DFT results

crystal	space group	system	theory	remark	result	lab value
SrSbFeMnO6	R3	-	TPSS	doubtful: it includes the strain energy of another functional's geometry	formation energy -1.73 eV atom⁻¹	-
SnSiGe2	P-4m2	-	GGA-PBEsol	-	c44 49.19 GPa	-
InAgP2O6	C2	-	MACE-MPA-0+D3(BJ) (machine-learned potential)	-	formation energy -1.67 eV atom⁻¹	-
hafnium vanadium sulfide (HfVS4)	C2/m	spin-polarized, FM	GGA-PBE	doubtful: it includes the strain energy of another functional's geometry	formation energy -1.15 eV atom⁻¹	-
ScVB4	Pmmm	-	optB88-vdW	doubtful: it includes the strain energy of another functional's geometry	formation energy -0.86 eV atom⁻¹	-
rhombohedral perovskite lanthanum gallium oxide	-	uniaxial strain ∥ [0001]: +0.75%	DFT-LDA	-	calculated minimum direct energy gap 3.372 eV	unstrained LaGaO3 (orthorhombic perovskite, Pnma): band gap = 4.4 eV
indium gallium oxide (InGaO3)	Cm	biaxial ε_∥ = +1.2%, (001) plane	GGA-PBEsol	-	a 12.67 Å; lattice parameter b 3.269 Å; cell length c 6.010 Å; theoretical density 6.302 g cm⁻³; average nearest-neighbor distance 1.945 Å; shortest In–neighbor distance in the first coordination shell 2.003 Å	-
FeTaO4	Cmm2	-	PET-OMat-S (machine-learned potential)	not the ground state	total energy with respect to the P21/c structure -11.02 meV atom⁻¹	-
strontium calcium iron oxide (SrCaFe2O6)	P4/mmm	biaxial ε_∥ = -1.5%, (100) plane	GGA-PBE	-	V/N 10.9 Å^3/atom	-
MnFeB8	P2/m	-	PET-OMat-S (machine-learned potential)	-	formation energy -0.22 eV atom⁻¹	-
ruthenium boride (Ru2B3)	P63/mmc	biaxial ε_∥ = -1%, (0001) plane	GGA-PBEsol	without LO-TO splitting	highest phonon wavenumber at q = 0 (without LO–TO splitting) 736 cm⁻¹	-
ordered Sn0.6Ge0.2Si0.2	R3m	-	PET-OMat-S (machine-learned potential)	-	formation energy 0.09 eV atom⁻¹	-
FePb2TaO6	Pmma	-	rSCAN	not the ground state	total magnetic moment per atom 0.50 Bohr magnetons per atom	-
TiSiC2	P3m1	+4.5% axial strain along [1-100] at fixed cross-section	r²SCAN	-	calculated minimum direct energy gap 1.462 eV	-
B2 MgLi	Pm-3m	-	r²SCAN	-	electronic DOS in a window of about ±0.2 eV centered on the Fermi energy 0.390 states/eV per atom; average band velocity magnitude at E_F 9.904 10⁵ m/s	-
InB3N2P2	Imm2	-	r2SCAN+rVV10	doubtful: it includes the strain energy of another functional's geometry	formation energy -0.02 eV atom⁻¹	-
molybdenum thallium telluride (Mo3TlTe3)	P63/m	biaxial ε_∥ = -0.5%, (10-10) plane	SevenNet-l3i5 (machine-learned potential)	-	V/N 27.1 Å^3/atom	unstrained Mo3TlTe3 (P63/m): volume = 25.20 Å³/atom (diffraction)
CaHfPt10 intermetallic	P6/mmm	-	PET-OMat-S (machine-learned potential)	-	K_0 188 GPa	-
AgNO3	R3m	on the lattice of KNO3	LAK	doubtful: it relaxed to a cell whose proportions differ from the given one's by over 8%	calculated minimum direct energy gap 2.836 eV	-
Na2MnGeS4	I-42m	biaxial ε_∥ = -1.2%, (110) plane	GGA-PBEsol	-	largest on-site spin moment 4.048 μ_B; total energy per atom referenced to zero strain 1.690 meV atom⁻¹; average in-plane stress (σ_xx + σ_yy)/2 (tensile > 0) -0.988 GPa	-
Zr2AgNi intermetallic	P4/mmm	-	EAM (force field)	doubtful: it relaxed to a cell whose proportions differ from the given one's by over 8%	c44 66.39 GPa; Poisson's ratio ν_H in the Hill approximation 0.346; longitudinal wave speed c_L in a polycrystal 4.637 km/s; transverse elastic wave velocity in the polycrystal 2.252 km/s; Debye temperature derived from elastic moduli 286.6 K	-
Sr3Nb2S7	C2/m	at 1 GPa	PET-OMat-S (machine-learned potential)	-	V/N 23.7 Å^3/atom	-
titanium niobium oxide (TiNbO4)	I-4m2	+1.5% axial strain along [100] at fixed cross-section	GGA-PBE	-	total magnetic moment per atom 0.11 Bohr magnetons per atom	-
MgCoO2	P3m1	-	rigid-ion Morse (force field)	-	K_0 117 GPa	-
cobalt ruthenium silicide (Co2RuSi)	Fm-3m	lattice fixed to that of Co2FeSi	DFT-LDA	-	total magnetic moment per atom 0.65 Bohr magnetons per atom	-
AgGaOTe	R3m	-	DFT-LDA	-	V/N 17.8 Å^3/atom	-
FeCoNi2 intermetallic	I-4m2	-	MACE-MPA-0 (machine-learned potential)	-	formation energy -0.03 eV atom⁻¹	-
In2AlAsSb2	F222	-3% biaxial strain in the (001) plane	GGA-PBEsol	-	electronic DOS in a window of about ±0.2 eV centered on the Fermi energy 0.416 states/eV per atom; average in-plane stress (σ_xx + σ_yy)/2 (tensile > 0) -3.907 GPa	-
cassiterite (stannic oxide)	-	-	GGA-PBE	-	calculated minimum direct energy gap 0.961 eV	band gap = 3.8 eV (rutile, powder, UV-vis-NIR diffuse reflectance)
sodium copper niobium oxide (NaCuNb2O6)	R3	-	MACE-MPA-0 (machine-learned potential)	-	lowest optical phonon frequency at Γ (imaginary shown as negative) 72.45 cm⁻¹	-
ordered Zr0.5Ti0.5Te2	-	nanosheet	GGA-PBEsol	doubtful	lowest optical phonon frequency at Γ (imaginary shown as negative) -92.68 cm⁻¹	-
magnesium mercury zinc oxide (MgHgZn2O4)	P3m1	+4.5% shear deformation between [0001] and [1-100]	GGA-PBE	-	average nearest-neighbor distance 2.015 Å; shortest Zn–neighbor distance in the first coordination shell 1.966 Å; longest Zn–X distance (X = first-shell neighbor) 2.041 Å	-